At the WC level, ZrN (P6<sub>3</sub>/mmc) (-4.5% (0001) biaxial strain, out-of-plane dimension fixed) (remark: without LO-TO splitting) shows a highest-frequency Γ mode without LO–TO splitting of 696 cm-1. According to SCAN, ThPt2Si2 (P4/nmm) (-2% biaxial strain in the (001) plane) has an average DOS within approximately ±0.2 eV of the Fermi level of 0.340 states/eV per atom. At the PBEsol level, Bi-II shows an average DOS within approximately ±0.4 eV of the Fermi level of 0.550 states/eV per atom. According to r²SCAN, GaAl6P7 (Cm) has a cell parameter a of 16.87 angstrom, a unit-cell parameter b of 3.874 angstrom, a c lattice constant of 9.482 angstrom, a density of 2.592 g cm⁻³, an average nearest-neighbor distance of 2.370 angstrom and a ∠(a, c) of the conventional cell of 112.0 °. According to rev-vdW-DF2, IrPt<sub>3</sub>Ge<sub>2</sub>Si<sub>2</sub> (Pm) (biaxially strained by +2% in the (001) plane) has an average volume per atom of 16.2 Å³ per atom. At the MACE-MPA-0 (machine-learned potential) level, CuIn<sub>5</sub>O<sub>8</sub> (F-43m) shows an E<sub>f</sub> of -1.51 eV per atom. At the r²SCAN level, a sheet of MoSeTe (remark: doubtful) shows an ionisation energy of 5.70 eV. At the MACE-MPA-0 (machine-learned potential) level, InGe (F-43m) shows an average volume per atom of 30.7 Å³ per atom. According to PBE, B2 RbI has a compression modulus of 11 GPa. Experimentally, it has a bulk modulus of 13.7 GPa (extrapolated to zero pressure, where this structure is unstable, at 300 K, by x-ray diffraction under compression, on a polycrystal). According to PET-OMat-S (machine-learned potential), Ni6GaBi (Pmm2) (+1.5% biaxial strain in the (010) plane) has an average volume per atom of 12.8 Å³ per atom. At the r2SCAN+rVV10 level, a sheet of W<sub>2</sub>Se<sub>3</sub>Te (-1% equibiaxial in-plane strain) shows a computed direct band gap of 1.596 eV. According to GW (G0W0 from PBE), SnGeSi<sub>6</sub> (P-42m) (ε_[110] = +1.5%, uniaxial) has a computed energy gap of 0.55 eV. At the GFN1-xTB (tight binding) level, MoSSe (P-6m2) (ε_[11-20] = -1.5%, uniaxial) (remark: doubtful) shows a hole effective mass (harmonic mean over directions) of 1.488 m_0. At the PBE level, Li<sub>3</sub>Sb (Fm-3m) shows an ε(0) of 22.7. According to HSE06, a sheet of GeS<sub>2</sub> has a computed energy gap of 2.53 eV. At the PBE+D3(BJ) level, NaLiNbO<sub>2</sub> (P3m1) shows an average DOS within approximately ±0.2 eV of the Fermi level of 0.341 states/eV per atom.